Simulation summary

triclinic Br$_{3}$CdCl$_{3}$PRb (P1) / rev-vdW-DF2 (remark: doubtful) / orientationally averaged effective hole mass (harmonic average): 4.356 m0
rhombohedral As$_{3}$Ga$_{7}$P$_{3}$Sb (R3m), -1.2% uniaxial strain along [0001] / MACE-MPA-0 (machine-learned potential) / lowest Γ-point phonon frequency excluding acoustic modes (imaginary reported as negative): 33.22 cm^-1
hexagonal Cu$_{3}$InSb (P-6m2) / MACE-MPA-0 (machine-learned potential) (remark: without LO-TO splitting) / highest-frequency Γ mode without LO–TO splitting: 185 cm^-1
cubic NbVW$_{2}$ (Fm-3m) / r²SCAN+rVV10 / mean atomic volume: 15.6 Å³ per atom
tetragonal CuHfRh$_{2}$ (P4/mmm) / HSE06 / lowest Γ-point phonon frequency excluding acoustic modes (imaginary reported as negative): 121.0 cm^-1
wurtzite InP (P6$_{3}$mc) / PBEsol / mean atomic volume: 25.4 Å³ per atom; vs experiment: InP (F-43m): volume 25.03 Å³/atom (diffraction)
Cd4STe3 (Pmn21) / PBEsol / highest zone-center phonon frequency of the computed cell: 261.5 cm^-1 / orientationally averaged effective hole mass (harmonic average): 0.200 m0
orthorhombic Pt$_{3}$Ta (Fmmm) / PBEsol / mean atomic volume: 15.4 Å³ per atom; vs experiment: Pt3Ta (Pmmn): volume 15.39 Å³/atom (diffraction)
cubic GaRu$_{2}$W (Fm-3m) / PBEsol (remark: doubtful: the cell is unstable against strain in DFT) / elastic stiffness c11: 261.5 GPa / elastic stiffness c12: 291.5 GPa / elastic stiffness c44: 108.2 GPa
HfSi2C3 (P3m1) / DD-RSH-CAM / calculated smallest valence-to-conduction band gap at the same k-point: 1.862 eV
trigonal Cd$_{2}$PbSSe$_{2}$ (P-3m1), on the lattice of PbSn2SSe2 / r2SCAN / average nearest-neighbor distance ⟨d$_{NN}$⟩: 2.963 Å / mean bond length between the Cd site and its 6 nearest neighbours: 2.928 Å
orthorhombic ordered Hf$_{0.5}$Zr$_{0.5}$GeO$_{4}$ (Cmmm) / PBEsol / orientationally averaged effective hole mass (harmonic average): 1.703 m0 / G$_{VRH}$: 110.8 GPa / modulus of elasticity (Hill average): 284.9 GPa / polycrystalline Poisson's ratio ν (Hill average): 0.285 / speed of sound (longitudinal, polycrystalline): 7.367 km s⁻¹